Simulation summary

At the GFN1-xTB (tight binding) level, In2AsP [P-4m2] (+2.4% biaxial strain in the (001) plane) shows a volume per atom of 27.6 Å³/atom.

According to PET-MAD-S 1.6 (machine-learned potential), IrCuAl2 [P4/mmm] (remark: without LO-TO splitting) has a highest Γ-point phonon frequency of 381 cm^-1.

At the DFT (PBE) level, ZrMoO5 [Pm] (+1% biaxial strain in the (010) plane) shows a hole effective mass (harmonic mean over directions) of 1.869 m_e.

According to mBJ, PbIn2ZrO6 [R32] has a hole effective mass (harmonic mean over directions) of 2.436 m_e.

According to HSE06@PBE, In2GeSiO7 [Cm] (-1.5% biaxial strain in the (001) plane) has a calculated direct band gap of 4.409 eV.

At the GLLB-SC level, LT-TiPtGe (+0.8% biaxial strain in the (001) plane) (remark: doubtful) shows an electron band mass of 0.55 m_e.

At the DFT (PBEsol) level, Cs2NaAlCl6 [Fm-3m] shows a volume per atom of 26.6 Å³/atom.

At the DFT (PBE) level, RuRhCo2 [Cmmm] (+0.8% biaxial strain in the (001) plane) shows a DOS within ~0.2 eV of EF of 1.349 states/eV per atom, an average band velocity magnitude at EF of 3.573 10⁵ m/s, a spin polarization P close to the Fermi level of -2.83 % and a maximum site-projected spin moment of 0.959 Bohr magnetons.

According to DFT (PBE), MgSiN2 [R3m] (-3% biaxial strain in the (0001) plane) has a strain energy Es of 25.54 meV per atom and an average of the two in-plane principal stresses (tension taken as positive) of -12.88 GPa.

At the MS2 level, Pd2Ni6GeSi7 [Pm] shows a DOS within ~0.4 eV of EF of 0.277 states/eV per atom.

At the DFT (PBE) level, hafnium zirconate [Pc] (+2% uniaxial strain along [010]) shows a calculated band-gap energy of 3.87 eV.

At the DFT (PBEsol) level, lonsdaleite germanium (+2.4% biaxial strain in the (0001) plane) shows a strain energy Es of 12.64 meV per atom and an average of the two in-plane principal stresses (tension taken as positive) of 3.609 GPa.

At the DFT (PBEsol) level, SmNiFeSn2 [I-4m2] shows a net magnetization of 1.60 μB/atom.

At the DFT (PBEsol) level, bismuth oxyselenide [I4/mmm] shows a volume per atom of 18.2 Å³/atom. When it is measured, the volume is 18.49 Å³/atom (diffraction).

According to DFT (PBEsol), CrTi3ZrN5 [I4mm] (-2.4% biaxial strain in the (001) plane, other dimensions held) has a net magnetization of 0.22 μB/atom.

According to DFT (PBEsol), ScGeSe2I [I-4m2] (-1.6% biaxial strain in the (001) plane) has a volume per atom of 28.7 Å³/atom.

At the PET-OMat-S (machine-learned potential) level, HgZn3SeTe3 [P3m1] (at 3 GPa) shows a volume per atom of 28.0 Å³/atom.

According to DFT (PBE), TiVO4 [I-4m2] (+1.2% biaxial strain in the (001) plane) has a unit-cell edge length a of 3.817 angstrom, a length of lattice vector c of 9.404 angstrom, a theoretical density of 3.947 g/cm^3, a ⟨dNN⟩ of 1.942 angstrom, a d_min(O–first shell) of 1.939 angstrom and a maximum distance from O to its first-shell neighbors of 2.009 angstrom.

According to PBE0, GaSc3O6 [R3] has a calculated band-gap energy of 6.95 eV.

At the DFT (PBEsol) level, InGaAlP3 [P3m1] (-1% biaxial strain in the (0001) plane) (remark: doubtful) shows an electron band mass of 0.13 m_e.

According to DFT-LDA, LaIn2BO6 [R32] (remark: doubtful: it includes the strain energy of another functional's geometry) has a formation energy of -2.20 eV/atom.

At the optB88-vdW level, SiGe [Cm] shows a polycrystalline transverse sound velocity of 3.829 km/s and a θD from the mean sound velocity of 447.6 K.

At the DFT-LDA level, CrWB2 [Amm2] (+2.4% biaxial strain in the (100) plane) shows a volume per atom of 9.4 Å³/atom.

At the DFT-LDA level, Pb2SeTe [P4/mmm] (P2/m order with 67% unlike pairs) (remark: doubtful: it includes the strain energy of another functional's geometry) shows an energy difference ΔE with respect to the R-3m ordered configuration of 29.87 meV per atom.

According to HSE06@PBE, K3NbO8 [I-42m] has a calculated direct band gap of 5.237 eV.

According to DFT (PBE), Ni6GeSi [P4/mmm] (-3% biaxial strain in the (001) plane) has a unit-cell edge length a of 3.435 angstrom, a length of lattice vector c of 7.299 angstrom, a theoretical density of 8.731 g/cm^3, a ⟨dNN⟩ of 2.429 angstrom, a d_min(Ni–first shell) of 2.429 angstrom and a maximum distance from Ni to its first-shell neighbors of 2.541 angstrom.

At the rVV10 level, MgSnS2 [P4/nmm] shows a wavenumber of the lowest-lying optical phonon at the Brillouin zone centre (negative if imaginary) of -83.95 cm^-1.

According to DFT (PBE), In2GaAl3N6 [P3m1] (at 5 GPa) has a volume per atom of 12.2 Å³/atom.

At the DFT (PBE) level, Dy2Fe11Co6B3 [R-3m] shows a unit-cell edge length a of 8.667 angstrom and a length of lattice vector c of 12.43 angstrom.

At the r2SCAN meta-GGA level, gamma-TiCu [P4/nmm] (at 16 GPa) shows a volume per atom of 12.9 Å³/atom. When TiCu (P4/nmm) at ambient pressure is measured, the volume is 14.22 Å³/atom (diffraction).

At the DFT (PBEsol) level, ReMoO6 [P4mm] (+1% uniaxial strain along [100]) shows a length of lattice vector c of 3.797 angstrom, a theoretical density of 5.797 g/cm^3, a ⟨dNN⟩ of 1.845 angstrom, a d_min(O–first shell) of 1.799 angstrom, a maximum distance from O to its first-shell neighbors of 1.998 angstrom and an average strain perpendicular to the loading direction of -0.358 %.

At the rev-vdW-DF2 level, WSSe [P3m1] shows a hole effective mass (harmonic mean over directions) of 0.946 m_e.